DFT results

Compound  Space group  Case  Method  Remark  Result  experimental value
amorphous In-Ga oxide (In:Ga = 1:5)  -  12 O atoms (those within 4 Å of the defect) at interstitial H (charge -1; as H on metal; nearest metals Ga at 1.5 Å, Ga at 2.5 Å, In at 2.5 Å, Ga at 3.0 Å and Ga at 3.2 Å)  r2SCAN  not checked against measurements; a learned potential made the glass; usually not the lowest form at this charge; includes a lasting rearrangement of the glass; without the cell's charged background, about 0.2 eV higher per unit of positive charge  average initial-state O 1s core-level binding energy shift relative to the same atoms in the defect-free structure 0.00 eV  -
S in place of one Pd atom 4.5 Å below the Pd(111) surface  -  -  BEEF-vdW on rescaled rev-vdW-DF2 geometries  the same calculation in rev-vdW-DF2 missed its lab check on pure metals  substitution energy of S for Pd (S referenced to gas-phase H2S minus H2, Pd to solid Pd) 0.10 eV  -
monoclinic HfO2  P21/c  Fe on Hf's site, charge -1, 5 unpaired electrons, no free-carrier scattering, 1e20 defects/cm³, 300 K, relaxation-time approximation  PBEsol (partly with r2SCAN force constants) + T-matrix and Boltzmann transport  the same calculation in r2SCAN missed its lab check on dopants that give free carriers; the defect's scattering is probably a little low; leaves out scattering by the defect's spin or reorientation; the host's anharmonic force constants fit less well than usual  phonon frequency at 50% cumulative lattice thermal conductivity 2.2 THz; cutoff phonon mean free path for 50% accumulation of κ_lat 38 nm  -
amorphous SiO2 with 4.1 OH per nm²  -  reaction O-[C3H9Si]* + Mo(NtBu)2(NMe2)2 → O-Mo(NtBu)2(NMe2)* + [C3H9Si]NMe2 (Mo(NtBu)2(NMe2)2 = bis(tert-butylimido)bis(dimethylamido)molybdenum) at a full inhibitor layer of (dimethylamino)trimethylsilane (bound by SiMe3(NMe2) + H* → SiC3H9* + C2H7N; 2.8 per nm²), less one molecule per cell,, 1.45 nm² cell  optB88-vdW//r2SCAN+rVV10  not checked against measurements; an unconfirmed saddle; one patch of a glass that a learned potential made; the slab has a lower form  ETS relative to the separated reactants 1.19 eV; energy barrier with respect to the adsorbed state 2.24 eV  -
Si2N2O  Cmc21  Al on Si's site next to a vacancy of N, charge -1, spin 1/2, about C1 symmetry, nucleus: Si with 1 O at 1.65 Å and 2 N at 1.74 to 1.77 Å, 2.99 Å from the atom with the most spin  HSE06  -  local spin population from Voronoi analysis 0.287 electrons; l = 0 projected spin population in the atom's PAW sphere 0.068 electrons; integrated p spin density inside the atomic PAW sphere 0.089 electrons; atomic d spin population ρd (PAW sphere) 0.010 electrons  -
isolated slab with 2 metal-atom layers built from bulk antipolar Pbca ZrO2 in the (211) orientation  -  indexed on a 10.1 × 5.3 × 5.1 Å cell, bare  r2SCAN on r2SCAN+rVV10 geometries  not checked against measurements; it may have no barrier to the lower form; only metastable  surface formation energy (mean of both faces) 1.24 J/m^2; energy with respect to the bulk monoclinic (P21/c) phase 920.1 meV per cation; abs. face-to-face vacuum-level offset 0.00 eV  -
W (110), bare  -  reaction Hf(NEtMe)4 → Hf(NEtMe)3* + NEtMe* (Hf(NEtMe)4 = tetrakis(ethylmethylamido)hafnium) at a full inhibitor layer of ethanol (bound by EtOH → C2H5O* + ½ H2; 6.7 per nm²), 1.48 nm² cell, gas at 10 Pa  transition-state theory on r2SCAN+rVV10  not checked against measurements; from a constrained structure, not a true saddle; the inhibitors move aside, over an unknown barrier; with estimated vibrations  base-10 logarithm of the Arrhenius A factor for reaction from the adsorbed precursor state in s⁻¹ at 250 °C 9.6; log10 of the first-order rate constant for reaction of the adsorbed species, in s⁻¹, at 250 °C -44.6  -
gas-phase electron-impact dissociative ionization e + Pt(CO)3 → Pt(CO)2⁺ + CO + 2e  -  -  PBE0-D3(BJ)//ωB97X-D3(BJ)  not checked against measurements  thermochemical threshold Eth(0 K) 10.11 eV  -
Cl-covered Si(001)-2×1, strained by −1.5% in its plane  -  reaction SiH4(g) + Cl* → H* + SiH3Cl(g) (exchange with a surface group; the two bonds swap partners) at a surface Si atom, 2.29 nm² cell  ωB97M-V//r2SCAN+rVV10 with a CCSD(T) cluster correction  not checked against measurements; includes a rearrangement after desorption  overall energy barrier including desorption (largest rise from any state to a later one) 1.78 eV  -
reaction Rh(EtCp)(CO)2* + O* → Rh(cyclo[C(CHCH3)CHCHCHCH])(CO)2* + OH* on Rh(111)  -  -  optB88-vdW//rev-vdW-DF2  this method puts whole depositions too far uphill; a ligand is bound by another atom than usual  reaction energy for separately adsorbed reactants and products -0.31 eV  -
beta-Ga2O3  C2/m  Si_{Ga}, tetrahedral Ga site, charge +1, no free-carrier scattering, 1e20 defects/cm³  r2SCAN + T-matrix and Boltzmann transport  this method missed its lab check on dopants that give free carriers  mean rate of pure mass-difference scattering of phonons by defects at 1.5 THz 0.14 ns⁻¹; mean rate of pure mass-difference scattering of phonons by defects at 2 THz 0.49 ns⁻¹; mean rate of pure mass-difference scattering of phonons by defects at 3 THz 2.4 ns⁻¹; mean rate of pure mass-difference scattering of phonons by defects at 4 THz 12 ns⁻¹; mean rate of pure mass-difference scattering of phonons by defects at 6 THz 32 ns⁻¹  -
1,2,4-triazole adsorbed on Mo(110), with half a layer of O in threefold hollows (2×1)  -  coverage 0.89 per nm², intact  r2SCAN+rVV10  not checked against measurements  E_ads (negative for stable adsorption) -1.38 eV  -
amorphous In-Ga-Zn oxide (In:Ga:Zn = 2:1:2)  -  O atom (bonded to 1 In, 1 Ga and 1 Zn; 3.44 Å from the defect) at an O vacancy holding one H (charge +1; as H on metal; the missing O was bonded to 2 In and 2 Zn; nearest metals In at 2.1 Å, In at 2.3 Å, Zn at 2.5 Å, Zn at 3.1 Å and In at 3.7 Å)  r2SCAN  not checked against measurements; a learned potential made the glass; without the cell's charged background, about 0.2 eV higher per unit of positive charge; with the core hole its sign may differ  initial-state contribution to the O 1s binding energy shift from the average over O atoms in the defect-free film -0.04 eV; O 1s BE shift (initial state only, same atom, defective minus pristine) 0.16 eV  -
rs-GaN with 4.17 cation% Er  -  stress-free, one quasi-random Ga46Er2N48 cell  r2SCAN  not checked against measurements  unit-cell dimension a 4.253 Å  -
wurtzite AlN  -  O_{N}–O_{N} center, charge -2  r2SCAN  leaves out electrons in basins with no nucleus  Bader effective charge of an individual N atom at a distance of 2.9 Å from the defect center -2.42 e; mean QTAIM charge q(N) of 2 atoms 3.3 Å from the centre of the defect -2.40 e; Bader effective charge of an individual Al atom at a distance of 3.3 Å from the defect center 2.41 e; Bader effective charge of an individual Al atom at a distance of 3.4 Å from the defect center 1.98 e; Bader effective charge of an individual N atom at a distance of 3.8 Å from the defect center -2.38 e; Bader effective charge of an individual N atom at a distance of 4.1 Å from the defect center -2.40 e  -
wurtzite Al0.75Sc0.25N containing 16.7 at.% yttrium relative to total cations  -  (0001) film at +1% biaxial strain, one quasi-random Al28Sc12Y8N48 cell, uniform polarization reversal through the layered hexagonal structure  r2SCAN  -  half the switched polarization along c 94.2 μC/cm²  -
gas-phase electron-impact dissociative ionization TiHF3 + e⁻ → H⁺ + TiF3 + 2e⁻  -  -  PBE0-D3(BJ)//ωB97X-D3(BJ)  not checked against measurements  thermochemical threshold Eth(0 K) 15.90 eV  -
β-Si3N4  -  Se_{N}, on the N site with 3 Si neighbours at a mean 1.74 Å, net spin 0 μB at charge -1 and 1 μB at charge -2, in a metastable form at charge -1  HSE06  it has rearranged away from the named sites; one charge is never the lowest (negative U); such values missed their lab check  Franck–Condon relaxation energy in charge state -1 after a vertical transition from charge state -2 1.05 eV; Huang–Rhys factor in charge state -1, starting from the geometry of charge state -2 42; ħω_eff, charge state q = -1, along the -1/-2 configuration coordinate 21 meV; Franck–Condon relaxation energy in charge state -2 after a vertical transition from charge state -1 1.19 eV; Huang–Rhys factor in charge state -2, starting from the geometry of charge state -1 44; ħω_eff, charge state q = -2, along the -1/-2 configuration coordinate 23 meV  -
tausonite (TiSrO3)  -  Zn_{i}  r2SCAN  -  nearest-neighbour distance dNN of Zn (neighbour: O), charge +2 1.94 Å  -
Mo-terminated A15 Mo3Si(100) with a flat, clean surface  -  primitive surface cell  LAK + Boltzmann transport  the same calculation in r2SCAN missed its lab check on pure metals  non-specularity 1 − p of electron scattering (0 if specular) 0.097; one surface's contribution to (ρ − ρ0)d in a thick film, averaged over all current directions 1.94 μΩ cm nm; surface-induced resistivity increment times thickness, Δρs·d, per surface (thick film, transport along the lower-resistivity of two orthogonal surface axes) 1.79 μΩ cm nm; size-effect resistivity increment times thickness for each surface of a thick film, current parallel to the more resistive of two mutually perpendicular surface axes 2.10 μΩ cm nm; fraction of drift momentum lost in electron scattering, 1 - p, before relaxation (0 if specular) 0.117; thickness-normalised excess resistivity Δρ·d for one surface of a thick film, 100% diffuse scattering 20.15 μΩ cm nm  -
180° domain wall on (010) in polar orthorhombic (Pca21) Hf0.5Zr0.5O2  -  with the tetragonal pattern reversed and the polar layers shifted by half a cell, cations ordered in planes that alternate along a  r2SCAN+rVV10  -  avg. Zr bond length, mid-domain 2.159 Å; avg. Hf bond length, mid-domain 2.144 Å; average bond length of Hf at the domain wall 2.145 Å; average bond length of Zr at the domain wall 2.160 Å; d_mean(Hf) at the domain-wall-motion transition state 2.157 Å; d_mean(Zr) at the domain-wall-motion transition state 2.177 Å  -
zinc-blende ZnSe  F-43m  Zr on Zn's site  DD-RSH-CAM  a further charge may be stable  max. stable charge state q 2 e; lowest stable defect charge state 0.00 e  -
gas-phase dissociative ionization e⁻ + MoCl3(NEtMe) → MoCl2(NEtMe)⁺ (rearranged) + Cl + 2 e⁻  -  -  ωB97M-V//ωB97X-D3(BJ)  not checked against measurements  thermochemical threshold Eth(0 K) 11.07 eV  -
the aqueous cleavage of the Si-O bond of Si(OSiH3)3-OH (a cluster model of SiO2) by H3PO4 with H3O⁺  -  3 further explicit waters, etchant at 1 mol/L, its parts already together, associative path  LC-ωPBE-D3(BJ)/SMD//B3LYP-D4  this method missed its lab check  Gibbs free energy barrier at 25 °C (largest rise from the reactants or any preceding minimum) 53.2 kJ mol⁻¹; log₁₀(k_TST/s⁻¹) per bond (25 °C, [preassociated etchant] = 1 M) 3.5  -
freestanding (0001)-oriented film of wurtzite GaN (P63mc, 6 cation layers thick)  -  2×2 cell, with 3 × (OH⁻ added on the positive face and H⁺ added on the negative face) per 35 Å² cell  r2SCAN+rVV10  not checked against measurements; sensitive to the arrangement of H; the k-mesh can miss a band edge  ionization potential of the positively poled surface 6.92 eV; ionization potential (IP) of the negative polar face 4.22 eV; P+ surface electron affinity 4.63 eV; electron affinity χ of the negatively poled surface 1.93 eV; computed energy gap (counting any surface states) 2.29 eV  -
gaseous Mo(NCMe)2⁺  -  sextet, cation of: bis(acetonitrile)molybdenum  ωB97X-D3(BJ)  -  Hirshfeld partial charge on molybdenum 0.45 e; Hirshfeld charge on each acetonitrile ligand 0.27 e; Hirshfeld ρs(Mo) 4.65; Hirshfeld spin population on each acetonitrile ligand 0.18  -
native oxide of molybdenum, modeled as amorphous MoO3 with 4.1 OH per nm²  -  reaction Ru(chd)(CO)3 → Ru(chd)(CO)2* + CO (Ru(chd)(CO)3 = tricarbonyl(1,3-cyclohexadiene)ruthenium), 1.46 nm² cell  HSE06-D3(BJ)//r2SCAN+rVV10  not checked against measurements; its electronic state is in doubt; one patch of a glass that a learned potential made  net reaction energy with reactants and products at infinite separation 0.23 eV  -
gas-phase reaction WF5 → WF4 + F  -  -  PBE0-D3(BJ)  -  ΔrH(298 K) 453.0 kJ mol⁻¹; ΔrS at 298 K, 1 bar 116 J/(mol K)  -
gaseous InHMe2  -  name: hydridodimethylindium  binary-encounter-Bethe (BEB) theory on Hartree-Fock orbitals with an ωB97M-V threshold  not checked against measurements  70 eV total electron ionisation (EI) cross-section 10.7 Å²; 100 eV total electron ionisation (EI) cross-section 10.3 Å²; 200 eV total electron ionisation (EI) cross-section 8.29 Å²; 500 eV total electron ionisation (EI) cross-section 4.97 Å²; 1000 eV total electron ionisation (EI) cross-section 3.06 Å²  -
the aqueous cleavage of the Hf-O bond of Hf(OH)2F-OHf(OH)3 (a cluster model of HfO2) by H2O2 (keeping its O-O bond)  -  3 further explicit waters, etchant at 1 mol/L, a path on which the metal first binds the new group  PBE0-D3(BJ)/SMD//B3LYP-D4  this method missed its lab check; the change with temperature is unreliable; the metal has fewer neighbors than in many solids, so may react far more easily than its film; the metal may hold too few waters; ωB97M-V's barriers on metals are below measured ones; forms with a further bridge, which can be much lower, were left out  common logarithm of the transition-state theory (TST) rate per bond per second in 1 molar etchant at 80 °C 5.6  -
6R-CaSi2  R-3m  -  PBEsol  -  length of lattice vector a 3.852 Å; cell parameter along the c axis 29.7763 Å  a = 3.856, c = 30.652 Å (6R polytype, hexagonal setting, powder X-ray diffraction with LaB6 standard)
CH2OH* → CH2* + OH* step on the Si-terminated IrSi(011) surface, indexed with b < a < c  -  -  optB88-vdW//rev-vdW-DF2  the same calculation in rev-vdW-DF2 missed its lab check  activation barrier relative to the adsorbed reactant 0.08 eV  -